First-principles data

Task: estimate the PET-OMAD-S (machine-learned potential) result for Al7Ga2P3As6 (space group Cm) (-4.5% uniaxial strain along [100]).
Answer: V/N 21.5 Å^3/atom

Q: What does PBE+D3(BJ) give for TaNbS3Se (space group #156)?
A: The V/N is 19.4 Å^3/atom.

Q: What does GGA-PBE give for LaAgV2O6 (lanthanum silver vanadium oxide) (space group #123) (8 GPa)?
A: The V/N is 11.0 Å^3/atom.

Q: What does spline MEAM (force field) give for diamond cubic Si (space group Fd-3m)?
A: The V/N is 20.0 Å^3/atom.
Experiment gives it a volume of 20.02 Å³/atom (298 K, diffraction).